At the DFT-HSE06 level, TiO<sub>2</sub>-II ((010) biaxial strain, ε = +2.4%) shows a computed minimum vertical band gap of 3.916 eV. In the lab, unstrained TiO2 (anatase, I41/amd) shows a smallest direct gap of 3.5 eV.

At the HSE06@PBE level, CLYC (Cs<sub>2</sub>LiYCl<sub>6</sub>) (uniaxially strained by -1.6% along [001]) shows a computed minimum vertical band gap of 6.533 eV. Experimentally, unstrained Cs2LiYCl6 (Fm-3m) has a band gap of 7.5 eV (estimate from optical spectroscopy).

According to HSE03, BaPbTi2O6 (space group P4/mmm) has a computed minimum vertical band gap of 2.967 eV.

At the PBE0 level, cubic Ge<sub>3</sub>As<sub>4</sub> (space group #215) (remark: doubtful: the step to a band edge, which was taken from another method's bands, may not hold here) shows a computed minimum vertical band gap of 1.325 eV.

According to PBE+D4, CsGaS<sub>2</sub>-mC16 has a computed minimum vertical band gap of 3.118 eV.

According to vdW-DF-C09, monoclinic Mg<sub>2</sub>GeO<sub>2</sub>Se<sub>2</sub> (space group #8) (uniaxially strained by -1.5% along [010]) has a computed minimum vertical band gap of 0.586 eV.

At the r²SCAN+D4 level, a freestanding sheet of ordered InSe<sub>0.5</sub>S<sub>0.5</sub> (in-plane strain: +1.2%, biaxial) shows a computed minimum vertical band gap of 2.154 eV.

At the HSE06@PBE level, anhydrite (CaSO<sub>4</sub>) (space group #63) (uniaxial [100] strain of +1.6%, laterally clamped) shows a computed minimum vertical band gap of 8.537 eV.

At the DFT-r2SCAN level, orthorhombic In<sub>3</sub>Al<sub>3</sub>AsSb<sub>5</sub> (space group #25) (under biaxial strain of +2% in the (001) plane, other dimensions fixed) shows a computed minimum vertical band gap of 0.595 eV.

According to PBE+D3, In3GaAl2N6 (space group Cm) (+1% biaxial strain in the (100) plane) has a computed minimum vertical band gap of 0.840 eV.

At the DFT (LDA) level, trigonal ordered Hf<sub>0.5</sub>Zr<sub>0.5</sub>Se<sub>2</sub> (space group #164) (remark: doubtful: the gap is so narrow that the bands may be crossed or inverted) shows a computed minimum vertical band gap of 0.897 eV.

At the DFT (LDA) level, zinc-blende CdTe (space group F-43m) shows a computed minimum vertical band gap of 0.323 eV. In experiments on it, the band gap is 1.43 eV (zincblende, 298 K).

At the DFT (LDA) level, trigonal TiPBr (space group #156) ((0001) biaxial strain, ε = -0.5%) shows a computed minimum vertical band gap of 1.144 eV.

According to DFT-PBEsol, layered perovskite Li<sub>2</sub>La<sub>2</sub>Ti<sub>3</sub>O<sub>10</sub> (8 GPa) has a computed minimum vertical band gap of 2.075 eV. In the lab, Li2La2Ti3O10 (I4/mmm) at ambient pressure shows a band gap of 3.64 eV (powder).

At the DFT-HSE06 level, a freestanding sheet of MgAl<sub>2</sub>H<sub>8</sub> shows a computed minimum vertical band gap of 6.155 eV.

According to r²SCANh, geikielite (MgTiO<sub>3</sub>) (space group #148) has a computed minimum vertical band gap of 5.014 eV. In experiments on it, the band gap is 3.7 eV (298 K).

According to DFT-PBEsol, orthorhombic TlAg<sub>2</sub>I<sub>3</sub> (space group #63) has a computed minimum vertical band gap of 2.022 eV.

At the HSE06+D3(BJ) level, hexagonal GaP shows a computed minimum vertical band gap of 2.240 eV. Measurements on GaP (P63mc) find a band gap of 2.19 eV (nanostructure, film, 10 K, photoluminescence excitation).

At the DFT (LDA) level, orthorhombic ordered Si<sub>0.5</sub>Ge<sub>0.5</sub> (space group #44) shows a computed minimum vertical band gap of 1.089 eV.

At the HSEsol level, α-PbO2-type SnO2 (space group Pbcn) (at 8 GPa) shows a computed minimum vertical band gap of 3.056 eV. Experimentally, SnO2 (Pbcn) has a band gap of 3.74 eV (film, optical transmission).

At the B3PW91 level, CuAu-I Ga<sub>0.5</sub>Al<sub>0.5</sub>As shows a computed minimum vertical band gap of 2.193 eV.

According to DFT-PBEsol, monoclinic Cu<sub>3</sub>In<sub>2</sub>AlO<sub>6</sub> (space group #12) ((010) biaxial strain, ε = +1.5%) has a computed minimum vertical band gap of 1.163 eV.

At the HSE06@PBE level, orthorhombic ordered CsCaCl<sub>1.5</sub>Br<sub>1.5</sub> (space group #25) shows a computed minimum vertical band gap of 5.839 eV.

At the DFT-PBEsol level, orthorhombic BeIBr (space group #46) shows a computed minimum vertical band gap of 4.896 eV.